CsSnI<sub>3</sub> (space group Pnma) by r2SCAN+rVV10 -> K<sub>0</sub> 18 GPa
Sr<sub>2</sub>Bi (space group I4/mmm) by DFT-r2SCAN -> K<sub>0</sub> 27 GPa
EuHg<sub>2</sub> (space group P6/mmm) by DFT-r2SCAN -> K<sub>0</sub> 42 GPa
ThSnTe (space group P4/nmm) by DFT-r2SCAN -> K<sub>0</sub> 75 GPa
ThRu2B2 (space group Fddd) by DFT-r2SCAN -> K<sub>0</sub> 203 GPa
Tl<sub>2</sub>Ba<sub>2</sub>Se<sub>3</sub> (space group R-3m) by r2SCAN+rVV10 -> K<sub>0</sub> 27 GPa
RbAl2PS6 (space group I422) by DFT-r2SCAN -> K<sub>0</sub> 13 GPa
CaMnO<sub>3</sub> (space group Imma) by r2SCAN+U -> K<sub>0</sub> 194 GPa [lab value: CaMnO3 (orthorhombic perovskite, Pnma): bulk modulus = 195 GPa (300 K, synchrotron powder XRD in diamond anvil cell)]
GdAgAu (space group I4mm) by DFT-r2SCAN -> K<sub>0</sub> 91 GPa
CoFeSe<sub>4</sub> (space group P2/m), spin polarisation off by DFT-r2SCAN -> K<sub>0</sub> 121 GPa
La<sub>3</sub>RhAu<sub>4</sub>Zn (space group Amm2) by DFT-r2SCAN -> K<sub>0</sub> 78 GPa
TiNbB<sub>4</sub> (space group P6/mmm) by DFT-r2SCAN -> K<sub>0</sub> 278 GPa
Co<sub>2</sub>VO<sub>4</sub> (space group P4<sub>1</sub>) by r2SCAN+U -> K<sub>0</sub> 177 GPa
LiRh<sub>2</sub>Si<sub>2</sub> (space group P4/mbm) by DFT-r2SCAN -> K<sub>0</sub> 180 GPa
Ca<sub>2</sub>LaCu<sub>6</sub> (space group P6/mmm) by DFT-r2SCAN -> K<sub>0</sub> 63 GPa
NbVNi<sub>2</sub>B<sub>2</sub> (space group Pmn2<sub>1</sub>) by DFT-r2SCAN -> K<sub>0</sub> 273 GPa